orthorhombic Pt-Au-Cu-Sn compound Pt$_{4}$AuCuSn$_{2}$ [Amm2] was studied in HSE06 hybrid DFT, where its density of states within about 0.2 eV of the Fermi energy equals 0.263 states/eV per atom.

chi-WCo$_{3}$ (-2% [0001] uniaxial strain) was studied in DFT (PBEsol), where its density of states within about 0.2 eV of the Fermi energy equals 0.813 states/eV per atom, its DOS spin polarization near E$_{F}$ equals -2.65 %, its largest atomic spin magnetic moment equals 0.237 μB, its strain energy E$_{s}$ equals 7.307 meV/atom and its uniaxial stress (tension positive) equals -10.17 GPa.

tetragonal V-Co compound V$_{2}$Co$_{3}$ [I4/mmm] (at 16 GPa) was studied in r2SCAN meta-GGA, where its density of states within about 0.2 eV of the Fermi energy equals 0.770 states/eV per atom, its DOS spin polarization near E$_{F}$ equals -12.26 % and its largest atomic spin magnetic moment equals 1.553 μB.

L10 CoPt [P4/mmm] (-1.2% [110] uniaxial strain) was studied in DFT (PBEsol), where its density of states within about 0.2 eV of the Fermi energy equals 1.077 states/eV per atom, its average v$_{F}$ equals 4.011 10⁵ m/s, its DOS spin polarization near E$_{F}$ equals -60.93 %, its largest atomic spin magnetic moment equals 1.859 μB, its strain energy E$_{s}$ equals 1.340 meV/atom and its uniaxial stress (tension positive) equals -2.757 GPa. Measurements on CoPt (P4/mmm) find an ordered moment of 1.7 μB (for Co, on a powder).

tetragonal ZrTiV$_{2}$Si$_{2}$ (zirconium titanium vanadium silicide) [P4mm] (with the lattice vectors of ZrTiTa$_{2}$Si$_{2}$) was studied in DFT (PBEsol), where its density of states within about 0.2 eV of the Fermi energy equals 0.608 states/eV per atom.

ZrZnCuIn [F-43m] was studied in LDA+SOC, where its density of states within about 0.2 eV of the Fermi energy equals 0.351 states/eV per atom and its average v$_{F}$ equals 4.628 10⁵ m/s.

Within HSE12s, tetragonal Y-Ru-In compound Y$_{4}$Ru$_{3}$In [P4/mmm] is found to have a density of states within about 0.2 eV of the Fermi energy of 0.442 states/eV per atom.

hexagonal ZrNiGe (zirconium nickel germanide) [P6$_{3}$mc] was studied in DFT (PBEsol), where its density of states within about 0.2 eV of the Fermi energy equals 0.266 states/eV per atom, its Voigt–Reuss–Hill shear modulus equals 90.65 GPa, its VRH Young's modulus equals 228.0 GPa, its C$_{11}$ equals 283.3 GPa, its C$_{12}$ equals 117.3 GPa and its C$_{13}$ equals 96.68 GPa.

Within r2SCAN meta-GGA, Y2Rh2In [Immm] is found to have a density of states within about 0.2 eV of the Fermi energy of 0.582 states/eV per atom, a Drude plasma energy ħω_p averaged over directions of 3.846 eV and a (ρλ)_avg over directions of 16.11 10⁻¹⁶ Ω m².

tetragonal Zr-Co compound Zr$_{2}$Co [I4/mcm] was studied in HSE03, where its density of states within about 0.2 eV of the Fermi energy equals 0.807 states/eV per atom.

Within rMS-RPBEl, Y3As2Bi [P-3m1] is found to have a density of states within about 0.2 eV of the Fermi energy of 0.216 states/eV per atom.

Within HISS+SOC, cubic Hf-Au-Sn compound HfAuSn [F$\bar{4}$3m] is found to have a density of states within about 0.2 eV of the Fermi energy of 0.501 states/eV per atom and an average v$_{F}$ of 5.849 10⁵ m/s.

hexagonal titanium(II) selenide (TiSe) [P$\bar{6}$m2] was studied in DFT-LDA, where its density of states within about 0.2 eV of the Fermi energy equals 0.209 states/eV per atom and its average v$_{F}$ equals 2.270 10⁵ m/s.

hexagonal La-Pd-Sn compound LaPdSn [P$\bar{6}$2m] was studied in PBEsol+U, where its density of states within about 0.2 eV of the Fermi energy equals 0.297 states/eV per atom.

tetragonal V-Mo compound VMo$_{3}$ [P4/mmm] was studied in BLYP, where its density of states within about 0.2 eV of the Fermi energy equals 0.566 states/eV per atom and its average v$_{F}$ equals 6.280 10⁵ m/s.

L12 NbIr$_{3}$ was studied in r2SCAN meta-GGA, where its density of states within about 0.2 eV of the Fermi energy equals 0.347 states/eV per atom, its average v$_{F}$ equals 6.524 10⁵ m/s, its Voigt–Reuss–Hill shear modulus equals 217.7 GPa, its VRH Young's modulus equals 538.3 GPa, its C$_{11}$ equals 560.1 GPa and its C$_{12}$ equals 230.7 GPa.

hexagonal SnFe$_{3}$Ge$_{2}$ (tin iron germanide) [P6/mmm] (-1.5% [11$\bar{2}$0] uniaxial strain) was studied in DFT (PBEsol), where its density of states within about 0.2 eV of the Fermi energy equals 1.034 states/eV per atom, its DOS spin polarization near E$_{F}$ equals -65.74 %, its largest atomic spin magnetic moment equals 1.277 μB, its strain energy E$_{s}$ equals 1.956 meV/atom and its uniaxial stress (tension positive) equals -2.922 GPa.

Within WC, trigonal GeSi$_{6}$C [P3m1] ((0001) in-plane biaxial strain of +1.5%) is found to have a density of states within about 0.2 eV of the Fermi energy of 0.091 states/eV per atom.

rhombohedral LaFeO3 [R-3c] (-2.4% biaxial strain in the (0001) plane) was studied in vdW-DF-C09, where its density of states within about 0.2 eV of the Fermi energy equals 0.609 states/eV per atom, its DOS spin polarization near E$_{F}$ equals -61.40 % and its largest atomic spin magnetic moment equals 2.772 μB. When unstrained LaFeO3 (orthorhombic perovskite, Pnma) is measured, the ordered moment is 3.9 μB (for Fe).

orthorhombic Hf-Al compound HfAl$_{5}$ [Cmmm] (+1% [001] uniaxial strain) was studied in vdW-DF-cx, where its density of states within about 0.2 eV of the Fermi energy equals 0.540 states/eV per atom, its strain energy E$_{s}$ equals 0.471 meV/atom and its uniaxial stress (tension positive) equals 0.724 GPa.

YTiMoIr2 [I-4m2] was studied in HSE12, where its density of states within about 0.2 eV of the Fermi energy equals 0.518 states/eV per atom.

Within MS-B86bl, SrFeCoSi2 [I-4m2] (+1.5% biaxial strain in the (001) plane) is found to have a density of states within about 0.2 eV of the Fermi energy of 0.535 states/eV per atom, a strain energy E$_{s}$ of 5.246 meV/atom and an average in-plane stress (σ$_{xx}$ + σ$_{yy}$)/2 (tensile > 0) of 3.457 GPa.

rhombohedral Mg-Zn-Al compound Mg$_{2}$Zn$_{3}$Al [R$\bar{3}$m] ((0001) in-plane biaxial strain of +1.6%) was studied in DFT (PBEsol), where its density of states within about 0.2 eV of the Fermi energy equals 0.334 states/eV per atom, its strain energy E$_{s}$ equals 3.259 meV/atom and its average in-plane stress (σ$_{xx}$ + σ$_{yy}$)/2 (tensile > 0) equals 1.667 GPa.

Within r2SCAN meta-GGA, B11 TiCu ((110) in-plane biaxial strain of -1.5%) is found to have a density of states within about 0.2 eV of the Fermi energy of 0.556 states/eV per atom, an average v$_{F}$ of 4.038 10⁵ m/s, a strain energy E$_{s}$ of 5.728 meV/atom and an average in-plane stress (σ$_{xx}$ + σ$_{yy}$)/2 (tensile > 0) of -4.646 GPa.